DFT results

We ran DFT-r2SCAN on δ-AuSn (space group P63/mmc, no. 194) and found that its volume is 23.0 Å³ per atom. As measured, AuSn (P63/mmc) has a volume of 22.35 Å³/atom (diffraction).
When monoclinic AlGe (space group P21/c, no. 14) is calculated with DFT-r2SCAN, the volume is 21.0 Å³ per atom.
When tetragonal CaPd4Ge2 (space group P42/mnm, no. 136) is calculated with DFT-r2SCAN, the volume is 17.2 Å³ per atom.
We ran DFT-r2SCAN on rhombohedral RhCu4 (space group R-3m, no. 166) and found that its volume is 12.1 Å³ per atom.
We ran r²SCAN+rVV10 on BaErCuS3 (space group Cmcm) and found that its volume is 22.4 Å³ per atom.
When monoclinic MgHg2Te3 (space group Cc, no. 9) is calculated with r²SCAN+rVV10, the volume is 34.3 Å³ per atom.
We ran r²SCAN+U on trigonal CuCrTeO6 (space group P312, no. 149) and found that its volume is 10.5 Å³ per atom.
When orthorhombic Fe5B6 (space group Cmmm, no. 65) (spin-restricted) is calculated with DFT-r2SCAN, the volume is 7.5 Å³ per atom.
When cubic PaRu2Al (space group Fm-3m, no. 225) is calculated with DFT-r2SCAN, the volume is 17.2 Å³ per atom.
When monoclinic Sr7ZnTi12O32 (space group Cm, no. 8) is calculated with DFT-HSE06, the volume is 13.2 Å³ per atom.
We ran r²SCAN+rVV10 on hexagonal W3MoSe8 (space group P-6m2, no. 187) and found that its volume is 20.7 Å³ per atom.
When rhombohedral Sc2(CN2)3 (space group R-3c, no. 167) is calculated with DFT-r2SCAN, the volume is 13.5 Å³ per atom.
We ran DFT-r2SCAN on monoclinic Nb2NiAs (space group P21/m, no. 11) and found that its volume is 15.4 Å³ per atom.
When tetragonal Mg2Cd3TeS4 (space group I-4m2, no. 119) is calculated with DFT-r2SCAN, the volume is 26.0 Å³ per atom.
We ran rev-vdW-DF2 on monoclinic BiScTe3 (space group P2/m, no. 10) and found that its volume is 32.4 Å³ per atom.
When monoclinic Sr2Ti6O11N2 (space group Cm, no. 8) is calculated with DFT-r2SCAN, the volume is 12.4 Å³ per atom.
When monoclinic AlI3Cl6 (space group C2/c, no. 15) is calculated with r²SCAN+rVV10, the volume is 32.0 Å³ per atom. As measured, AlI3Cl6 (C2/c) has a volume of 32.59 Å³/atom (diffraction).
When orthorhombic GdYGa2O6 (space group Pmc21, no. 26) is calculated with DFT-r2SCAN, the volume is 11.1 Å³ per atom.
When TlHo5Te4 (space group I4/m) is calculated with r²SCAN+rVV10, the volume is 28.6 Å³ per atom.
We ran DFT-r2SCAN on tetragonal Cs4RhO5 (space group I4, no. 79) and found that its volume is 23.0 Å³ per atom.
When orthorhombic MnNiGe is calculated with DFT-r2SCAN, the volume is 13.2 Å³ per atom.
When tetragonal Ta54P (space group P4/mmm, no. 123) (spin-restricted) is calculated with DFT-r2SCAN, the volume is 18.1 Å³ per atom.
When tetragonal Pt2NiGe (space group I4/mmm, no. 139) is calculated with DFT-r2SCAN, the volume is 13.8 Å³ per atom.
When orthorhombic Ba2ZnAs2 (space group Ibam, no. 72) is calculated with r²SCAN+rVV10, the volume is 30.2 Å³ per atom. In the lab, it shows a volume of 30.14 Å³/atom (200 K, diffraction).
When orthorhombic MnPdGe (space group Pnma, no. 62) is calculated with DFT-r2SCAN, the volume is 15.5 Å³ per atom. Experimentally, MnPdGe (P-62m) has a volume of 15.17 Å³/atom (diffraction).
When monoclinic Lu12FeTa3O28 (space group C2, no. 5) is calculated with DFT-r2SCAN, the volume is 12.5 Å³ per atom.
We ran r²SCAN+rVV10 on rhombohedral ScIn3S6 (space group R-3, no. 148) and found that its volume is 21.8 Å³ per atom.
We ran r²SCANh on orthorhombic Sr24Sb8(BSeO2)(BO3)7 (space group Amm2, no. 38) and found that its volume is 21.6 Å³ per atom.
We ran DFT-r2SCAN on hexagonal ScNi5 (space group P6/mmm, no. 191) and found that its volume is 12.5 Å³ per atom. Measurements on ScNi5 (P6/mmm) find a volume of 12.34 Å³/atom (diffraction).
We ran r²SCAN+rVV10 on triclinic Al7Si16AsO48 (space group P1, no. 1) and found that its volume is 11.8 Å³ per atom.
We ran DFT-r2SCAN on cubic Ti3Mn (space group Fm-3m, no. 225) and found that its volume is 16.5 Å³ per atom.
When tetragonal In2GeTe4 (space group I-4, no. 82) is calculated with HSEsol, the volume is 35.5 Å³ per atom.